According to PBE, a monoclinic Cu2 Ni1(100) slab (C2/m, No. 12) (15.2 Å thin film) has an electron work function of 4.41 eV.

At the LDA level, orthorhombic Ge1 S1 Sc2 Se3 (Imm2, No. 44) (remark: doubtful: it includes the strain energy of another functional's geometry) shows a ΔE$_{mix}$ vs. I$\bar{4}$m2 GeSc$_2$Se$_4$ and I$\bar{4}$m2 GeSc$_2$S$_4$ of 5.483 meV atom⁻¹.

According to PBE, the (11-20) surface of GaAlN2 (P3m1) (7.9 Å film) has a valence band maximum below the vacuum level of 5.69 eV.

At the PBE level, the point defect $\mathrm{N_{O}}$ in hexagonal La2 O3 (P6/mmm, No. 191) (1 of 18 replaced) shows a total spin moment m$_s$ of the cell of 1 μ_B and a maximum site-projected spin moment of 0.700 μ_B.

According to HSE06, B1 PbS has a computed lowest direct band-gap energy E$_{dir}$ of 0.955 eV. When PbS (Fm-3m) is measured, the smallest direct gap is 0.41 eV (rocksalt, 300 K).

According to r2SCAN, ThNi (Pnma) has a cell parameter a of 14.14 Å, a cell parameter along the b axis of 4.248 Å and a cell length c of 5.728 Å. Experiment gives ThNi (Pnma) a = 14.146, b = 4.286, c = 5.702 Å (diffraction, on the paper's own axes).

At the PBE level, a tetragonal Fe2 Ni1 Ru1(110) slab (P4/mmm, No. 123) (8.4 Å thin film) shows a N(E) within ~0.2 eV of E$_F$ of 1.330 states/eV per atom, a spin polarisation near the Fermi level of -13.26 % and a maximum site-projected spin moment of 2.828 μ_B.

According to PBEsol, a sheet of VSn2SSe5 has a N(E) within ~0.4 eV of E$_F$ of 0.391 states/eV per atom.

At the PBE+D3(BJ) level, Pb3Sn2GeP6 (P31m) shows a cell volume per atom of 29.0 Å³ per atom.

At the LDA level, a cubic Na2 O1(111) slab (Fm$\bar{3}$m, No. 225) (19.2 Å thin film) shows a computed band gap E$_g$ of 1.72 eV.

At the HSE06 level, rhombohedral K1 O3 Pd2 (R$\bar{3}$m, No. 166) shows a computed maximum gap around the Fermi energy of 1.768 eV and a computed ε(lowest unoccupied) − ε(highest occupied) of 1.768 eV.

According to revPBE, a monoclinic Hf1 Si2 Ti1(010) slab (P2$_1$/m, No. 11) (7.4 Å thin film) has a N(E) within ~0.2 eV of E$_F$ of 0.582 states/eV per atom.

According to LDA, a sheet of InGaSeTe (P3m1) (2 layers) has a cleavage energy E$_{cl}$ of 0.16 J/m2.

At the PBEsol level, rhombohedral C2 Ta1 Zr1 (R$\bar{3}$m, No. 166) shows a N(E) within ~0.2 eV of E$_F$ of 0.283 states/eV per atom and an average band velocity magnitude at E$_F$ of 7.249 10⁵ m/s.

At the PBEsol level, a tetragonal Cd1 Si3 Sr1(100) slab (I4mm, No. 107) (7.0 Å thin film) shows an electron work function of 3.46 eV.

At the HSE06@PBE level, a monoclinic Hf1 O4 Zr1(001) slab (P2$_1$/m, No. 11) (21.4 Å thin film) (remark: doubtful: the cells may differ in a second way, such as a distortion that only some of them made, so their differences needn't come from the stated change) shows a valence band maximum below the vacuum level of 6.92 eV.